Calculated properties

## CuH2N (P-421m, #113)
HSE06+D3(BJ) results
remark: doubtful: it relaxed to a cell whose proportions differ from the given one's by over 8%
calculated band gap: 1.6 eV

## SrGa2Se2Te2 (Cccm), on the lattice of BaGa2Se2Te2
DFT-PBEsol results
remark: without LO-TO splitting
highest-frequency Γ mode without LO–TO splitting: 254 cm-1

## Ra3SrO4 (radium strontium oxide) (Cmmm, #65)
DFT-PBEsol results
lowest zone-centre optic mode frequency (negative when imaginary): -98.89 cm-1
average ε_∞: 4.318
long-wavelength index of refraction (isotropic average): 2.078

## ordered Ba0.5Ca0.5InAs0.5P0.5 (C2/m, #12)
evGW0@r²SCAN results
calculated band gap: 0.6 eV

## zirconium germanate (Cmmm, #65), (010) plane strained biaxially by +1.6%
DFT (r2SCAN) results
strain energy per atom: 10.97 meV atom⁻¹
average in-plane stress (tensile positive): 10.01 GPa

## Zr3Pt intermetallic (Pm-3n, #223)
DFT (r2SCAN) results
cell volume per atom: 20 A^3/atom

## MgZnPb2Br8 (C2/m), -4.5% uniaxial strain along [010]
HSE06+D3(BJ) results
cell volume per atom: 29 A^3/atom

## Co3Ga2Ge (Cmmm), +1.2% shear strain between [100] and [001]
MACE-MPA-0 (machine-learned potential) results
remark: without LO-TO splitting
highest-frequency Γ mode without LO–TO splitting: 244 cm-1

## Pt2Pd2Cd intermetallic (Immm, #71)
PET-OMat-S (machine-learned potential) results
remark: without LO-TO splitting
highest-frequency Γ mode without LO–TO splitting: 176 cm-1

## Ta2CrCo (Fm-3m)
hybrid DFT (HSE06) results
net spin moment: 0.3 μ_B/atom

## BeCd2ZnSe4 (beryllium cadmium zinc selenide) (R3m, #160), in the BeCd2ZnS4 lattice
DFT-PBEsol results
remark: doubtful
average ε_∞: 7.334
long-wavelength index of refraction (isotropic average): 2.708

## ordered Mg0.5Hg0.5Se (Pmn21, #31)
DFT (r2SCAN) results
remark: without LO-TO splitting
highest-frequency Γ mode without LO–TO splitting: 259 cm-1

## Sr2LaNbO6 (strontium lanthanum niobium oxide) (Fm-3m, #225)
DFT (r2SCAN) results
lowest zone-centre optic mode frequency (negative when imaginary): -209.2 cm-1
average ε_∞: 4.233
long-wavelength index of refraction (isotropic average): 2.057
signed birefringence (n_ε − n_ω): 0.000

## OsPdAs (osmium palladium arsenide) (F-43m, #216)
PBEsol+SOC results
lowest zone-centre optic mode frequency (negative when imaginary): 189.1 cm-1

## BGaIn3NP4 (Cm, #8)
hybrid DFT (HSE06) results
heat of formation: -0.1 eV/atom

## S5SeZn6 (P-62m, #189)
WC results
remark: doubtful: it includes the strain energy of another functional's geometry
heat of formation: -0.5 eV/atom

## orthorhombic vanadium pentoxide (Pmmn, #59), (100) plane strained biaxially by -3%
DFT (r2SCAN) results
static dielectric constant: 20
measured: unstrained V2O5 (Pmmn): static permittivity 13.84

## rhodium (I4/mmm, #139)
DFT-PBEsol results
cell volume per atom: 14 A^3/atom
measured: Rh (Fm-3m): volume 13.75 Å³/atom (diffraction)

## CaLaRh2 (Fm-3m)
optB88-vdW results
heat of formation: -0.6 eV/atom

## ordered In0.5Ga0.25Al0.25Sb0.5P0.5 (P1, #1)
DFT (r2SCAN) results
cell volume per atom: 27 A^3/atom

## CrZnAl2 intermetallic (I-4m2, #119), in the WZnAl2 lattice
DFT (r2SCAN) results
remark: without LO-TO splitting
highest-frequency Γ mode without LO–TO splitting: 322 cm-1

## ZnInF5 (zinc indium fluoride) (C2/c, #15)
DFT (r2SCAN) results
remark: doubtful
hole effective mass (harmonic mean over directions): 1.989 m_e

## magnesium cyanamide (R-3m, #166), [11-20], [1-100] shear strain component = +0.75%
GW (G₀W₀@r²SCAN) results
calculated minimum vertical band gap: 6.864 eV

## MgZr3 intermetallic (I4/mmm, #139)
PET-MAD-S 1.6 (machine-learned potential) results
cell volume per atom: 23 A^3/atom

## barium zinc oxysulfide (P63mc, #186)
r²SCAN+D3(BJ) results
lowest zone-centre optic mode frequency (negative when imaginary): 52.36 cm-1
average ε_∞: 4.596
long-wavelength index of refraction (isotropic average): 2.144
signed birefringence (n_ε − n_ω): -0.200

## MoPt3Cu2 intermetallic (P4/mmm, #123)
EAM (force field) results
cell volume per atom: 14 A^3/atom

## Zn2HfO4 (zinc hafnium oxide) (Cmmm, #65)
OFR2 results
effective mass of electrons: 0.31 m_e

## GeMgTe2 (R-3m, #166)
GLLB-SC results
hole effective mass (harmonic mean over directions): 0.910 m_e

## ordered Ga0.5Al0.5N (P3m1, #156)
DFT (r2SCAN) results
heat of formation: -1.2 eV/atom

## S2Se2TiV (P-3m1, #164)
DFT (LDA) results
remark: doubtful
cell volume per atom: 18 A^3/atom

## GaNbO4 (C2/m), +0.75% biaxial strain in the (001) plane
DFT (r2SCAN) results
lowest zone-centre optic mode frequency (negative when imaginary): 105.8 cm-1
average ε_∞: 4.229
long-wavelength index of refraction (isotropic average): 2.056

## CsRb2TlCl4 (cesium rubidium thallium chloride) (P2/m, #10)
DFT (LDA) results
calculated minimum vertical band gap: 3.950 eV